Simulation summary

According to HSE03, tetragonal Sc₂CuAuC in P4/mmm (at 4 GPa) has an average DOS within approximately ±0.2 eV of the Fermi level of 0.421 states/eV per atom. At the r2SCAN+D3(BJ) level, trigonal KGeO₆I in P312 (+2.4% uniaxial strain along [1-100]) shows a static dielectric constant of 6.9. At the DFT (LDA) level, spinel CdIn2O4 in Fd-3m shows a heat of formation of -1.65 eV atom⁻¹. According to DFT (PBEsol), cubic Cs₂KMoF₆ in Fm3̄m has a heat of formation of -2.64 eV atom⁻¹. According to r2SCAN+SOC, CuAl2-type Ta₂Ni (-1% biaxial strain in the (100) plane) has an average DOS within approximately ±0.2 eV of the Fermi level of 0.861 states/eV per atom, a strain energy E_s of 3.616 meV per atom and a ⟨σ_∥⟩ (tension positive) of -3.829 GPa. At the TPSS level, B2 CaPd shows an atomic volume of 21.6 Å^3/atom. According to r2SCAN+D3(BJ), monoclinic Fr₂Ga₂As₂O in C2/m (remark: doubtful) has an ε_∞ (isotropic average) of 6.584 and a long-wavelength index of refraction (isotropic average) of 2.566. According to HISS, tetragonal HfRuTiSi₂ in I4̄m2 has an atomic volume of 15.5 Å^3/atom. According to DFT (r2SCAN), Sb2S3 in P21/m has an atomic volume of 26.2 Å^3/atom. Experimentally, Sb2S3 (Pnma) has a volume of 24.25 Å³/atom (diffraction). According to HISS, monoclinic ordered MgScMo₀.₅W₀.₅O₄ in C2/m (at 15 GPa) (remark: not the ground state) has an atomic volume of 10.8 Å^3/atom. At the DFT (r2SCAN) level, tetragonal Zr₆WPt in I4/mmm (-1.6% uniaxial strain along [110]) shows an average strain perpendicular to the loading direction of 0.551 %. At the DFT (PBEsol) level, rhombohedral ordered Hg₀.₇₅Mg₀.₂₅Se₀.₅Te₀.₅ in R3m shows a lowest ω_opt(Γ) (< 0 if imaginary) of 16.84 cm⁻¹. At the DFT (PBEsol) level, trigonal RbCaSbI₆ in P312 (+1.5% biaxial strain in the (0001) plane, other dimensions held) shows a lowest ω_opt(Γ) (< 0 if imaginary) of 14.04 cm⁻¹. According to DFT (PBEsol), trigonal Sc₂AlN₃ in P3̄m1 (+0.8% biaxial strain in the (0001) plane) (remark: without LO-TO splitting) has a highest phonon wavenumber at q = 0 (without LO–TO splitting) of 691 cm⁻¹. At the DFT (LDA) level, trigonal Ga₂Al₂PBi₃ in P3m1 shows a calculated VBM–CBM gap of 0.00 eV. According to DFT (r2SCAN), TaCo2Ga in Fm-3m (-3.6% biaxial strain in the (001) plane) has an average DOS within approximately ±0.2 eV of the Fermi level of 0.193 states/eV per atom, an average electron speed at the Fermi level of 4.725 10⁵ m/s, a spin polarization near the Fermi level of 99.65 %, a largest single-site spin moment (m_max) of 1.130 Bohr magnetons, a strain energy E_s of 30.75 meV per atom and a ⟨σ_∥⟩ (tension positive) of -10.52 GPa.